crystal	symmetry	case	theory	remark	V/N [Å³ per atom]	lab value
Pb2Cd2SnS5 (lead cadmium tin sulfide)	I4mm	-0.5% (110) biaxial strain	GAM	-	26	-
CaIrO3-type Al2O3	Cmcm	at 3 GPa	DFT-PBEsol	-	8	Al2O3 (R-3c) at ambient pressure: volume 8.47 Å³/atom (diffraction)
La2NiTiO6 (lanthanum nickel titanium oxide)	R-3	-	CHGNet 0.3.0 (machine-learned potential)	not the ground state	12	-
TaGe2	Fddd	-	PET-OMAD-S (machine-learned potential)	-	18	TaGe2 (P6222): volume 15.79 Å³/atom (diffraction)